Calculated properties

crystal  symmetry  case  theory  remark  result  expt.
GaAlSb2  P3m1  (11-20)-plane biaxial strain: +2%, cell clamped out of plane  DFT (PBEsol)  -  softest optical mode frequency at q = 0 (negative if unstable) 44.73 cm^-1  -
MgTaInC  P-6m2  -  DFT (PBEsol)  -  volume 16 A^3/atom  -
Ti4Ir7Ge6  Im-3m  -  DFT (PBE)  doubtful: it includes the strain energy of another functional's geometry  formation enthalpy -0.5 eV per atom  -
CoMn  P-6m2  -  DFT (PBEsol)  -  formation enthalpy 0.0 eV per atom  -
ZrBeSi  P63/mmc  -2% (11-20) biaxial strain  DFT (PBEsol)  without LO-TO splitting  top zone-centre optical mode 716 cm^-1  -
DyPtBi  F-43m  +3.6% biaxial strain in the (001) plane  TPSS  -  magnetic moment per atom 1.6 μB per atom  -
BiAl3O6  R3  -  PBE+D3(BJ)  -  theoretical minimum direct band gap 2.797 eV  -
TiMoAl6  P4/mmm  uniaxial [001] strain of -1%  DFT (PBE)  -  density of states at the Fermi level 0.336 states/eV per atom; E_strained − E_unstrained 1.163 meV/atom; σ (uniaxial, tension positive) -2.400 GPa  -
AlP  P63mc  at the lattice parameters of AlAs  MACE-MPA-0 (machine-learned potential)  -  softest optical mode frequency at q = 0 (negative if unstable) 123.0 cm^-1  -
NaLiTa2O6  Cmmm  -  SevenNet-0 (machine-learned potential)  without LO-TO splitting  top zone-centre optical mode 883 cm^-1  -
Au2In  P63/mmc  at the lattice parameters of Cu2In  DFT (PBE)  -  DOS within ~0.2 eV of EF 0.147 states/eV per atom  -
YAlSe3  Imma  -  SevenNet-0 (machine-learned potential)  -  formation enthalpy -1.2 eV per atom  -
SiO2  Pnma  P = 8 GPa  HSE06@PBE  -  theoretical minimum direct band gap 8.111 eV  SiO2 (P42/mnm) at ambient pressure: optical gap 8.75 eV (single crystal, 290 K, optical absorption threshold)
Ga4B2N3As3  Cm  at the lattice parameters of Ga4B2N3Sb3  PBEsol+D3  -  DOS within ~0.4 eV of EF 0.243 states/eV per atom  -
KLiNb2O6  R3  -  SevenNet-0 (machine-learned potential)  -  volume 13 A^3/atom  -
B2 AuZn  -  P = 5 GPa  DFT (PBE)  -  DOS within ~0.2 eV of EF 0.228 states/eV per atom; mean carrier speed at the Fermi energy 15.34 10⁵ m/s  -